Calculated properties

r2SCAN meta-GGA predicts that BCoRhZn in P21 has a volume of 10.9 Å³ per atom.

DFT (PBEsol) gives Ta2W in P-3m1 a volume of 16.9 Å³ per atom.

r²SCAN+rVV10 gives MoGeSi in Fmm2 a volume of 14.1 Å³ per atom.

r²SCAN+D3(BJ)-ATM gives Nb2IrPdSi2 in Pmc21 a volume of 14.8 Å³ per atom.

As measured, Bi2Se2Te (R-3m) has a volume of 29.43 Å³/atom (diffraction). r²SCAN+D3(BJ) gives Bi2Se2Te in C2/m a volume of 30.9 Å³ per atom.

r²SCAN+rVV10 gives Al3CuNi in R3m a volume of 13.3 Å³ per atom.

DFT (PBEsol) gives Ba5Ga in P4/mmm a volume of 49.1 Å³ per atom.

PET-OMat-S+D3(BJ) (machine-learned potential) predicts that SSe7W4 in Cm has a volume of 19.7 Å³ per atom.

DFT (PBEsol) predicts that BaCa3Sn4Zn4 in C2/m has a volume of 25.2 Å³ per atom.

DFT (PBEsol) predicts that BaZn2Bi2 in P-3m1 has a volume of 30.1 Å³ per atom.

HSE06 hybrid DFT predicts that CdCs2GeTe4 in I-42m has a volume of 39.9 Å³ per atom.

DFT (PBEsol) predicts that Cr2FeMnMo2 in C2/m has a volume of 12.2 Å³ per atom.

PET-OMat-S (machine-learned potential) gives La3N4Y in Pm-3m a volume of 17.8 Å³ per atom.

r²SCAN+SOC gives WMo in P4/nmm a volume of 15.8 Å³ per atom.

DFT (PBEsol) predicts that CGe4Sn3 in R3m has a volume of 23.6 Å³ per atom.

r²SCAN+SOC predicts that RuRh3 in P63/mmc has a volume of 13.7 Å³ per atom.